Calculated properties

Calculations on TaNb3CB3 (space group R3m, rhombohedral) with DFT (PBE) yield a V/N of 12.0 Å^3/atom.

With PET-MAD-S 1.6+D3(BJ) (machine-learned potential), we obtain for ordered In0.5Ga0.25Al0.25P (space group R3m, rhombohedral) (-2.4% uniaxial strain along [11-20]) a V/N of 22.4 Å^3/atom.

With DFT (r2SCAN), we obtain for cubic CdS (space group F-43m, cubic) a V/N of 25.3 Å^3/atom. When it is measured, the volume is 24.81 Å³/atom (diffraction).

Calculations on Mg3PAs (space group Cmme, orthorhombic) (-1.2% uniaxial strain along [001]) with DFT (PBEsol) yield a V/N of 22.2 Å^3/atom.

With GFN1-xTB (tight binding), we obtain for Ga2Al2NAs3 (space group Amm2) a V/N of 19.9 Å^3/atom.

Calculations on CoCuIn (space group P63/mmc) with MACE-MPA-0 (machine-learned potential) yield a V/N of 14.6 Å^3/atom.

Calculations on titanium palladium aluminum arsenide (TiPdAlAs) (space group Pmn2_1, orthorhombic) (-0.8% uniaxial strain along [010]) with DFT (PBE) yield a V/N of 17.0 Å^3/atom.

Calculations on ZnSnN2 (space group R3m) with PET-OMAD-S (machine-learned potential) yield a V/N of 13.5 Å^3/atom.

With PBE+U, we obtain for HfSiO4 (space group Cmmm) a V/N of 10.4 Å^3/atom. In the lab, HfSiO4 (I41/amd) shows a volume of 10.73 Å³/atom (diffraction).

Calculations on europium manganese oxide (EuMnO2) (space group R-3m, rhombohedral) (-1% biaxial strain in the (0001) plane) with DFT (PBE) (remark: not the ground state) yield a V/N of 13.4 Å^3/atom.

With PET-OMat-S (machine-learned potential), we obtain for vanadium cobalt nickel silicide (VCoNiSi3) (space group R3m, rhombohedral) (+3.6% uniaxial strain along [0001]) a V/N of 13.4 Å^3/atom.

With PET-OMAD-S (machine-learned potential), we obtain for scheelite SrWO4 (space group I4_1/a, tetragonal) (at 2 GPa) a V/N of 14.0 Å^3/atom.

With DFT (PBEsol), we obtain for tantalum niobium carbide (Ta6NbC7) (space group R-3m, rhombohedral) (+2% biaxial strain in the (0001) plane) a V/N of 11.3 Å^3/atom.

With PET-OMat-S (machine-learned potential), we obtain for CoNiAl2 (space group P4/mmm) (at 6 GPa) a V/N of 11.4 Å^3/atom.

Calculations on LaTaO4 (space group Pmn21) with DFT (r2SCAN) yield a V/N of 24.3 Å^3/atom. Measurements on LaTaO4 (Cmc21) find a volume of 13.72 Å³/atom (diffraction).

With MACE-MPA-0 (machine-learned potential), we obtain for ordered RbCl0.6Br0.4 (space group Immm, orthorhombic) a V/N of 39.2 Å^3/atom.

Calculations on CuPt-ordered InAs0.5Sb0.5 (space group R3m, rhombohedral) with DFT (PBE) yield a V/N of 33.0 Å^3/atom.

Calculations on barium aluminum niobium oxide (Ba2AlNbO6) (space group Fm-3m, cubic) with DFT (PBEsol) yield a V/N of 12.6 Å^3/atom.

Calculations on TiSi2O6 (space group C222, orthorhombic) with SevenNet-0 (machine-learned potential) yield a V/N of 16.0 Å^3/atom.

Calculations on ordered PbSe0.5Te0.5 (space group P4/mmm, tetragonal) (at 1.5 GPa) with SevenNet-l3i5 (machine-learned potential) yield a V/N of 31.8 Å^3/atom.

With DFT-LDA, we obtain for ordered CuI0.25Cl0.75 (space group P-43m, cubic) a V/N of 19.8 Å^3/atom.

With SevenNet-0 (machine-learned potential), we obtain for Ni3Al intermetallic (space group P-3m1, trigonal) a V/N of 11.7 Å^3/atom.

With DFT (PBE), we obtain for KTaO2S (space group P4/mmm) (at 5 GPa) a V/N of 15.6 Å^3/atom.

Calculations on ordered Hf0.5Zr0.5O2 (space group P2_1/c, monoclinic) with SevenNet-l3i5 (machine-learned potential) yield a V/N of 13.0 Å^3/atom.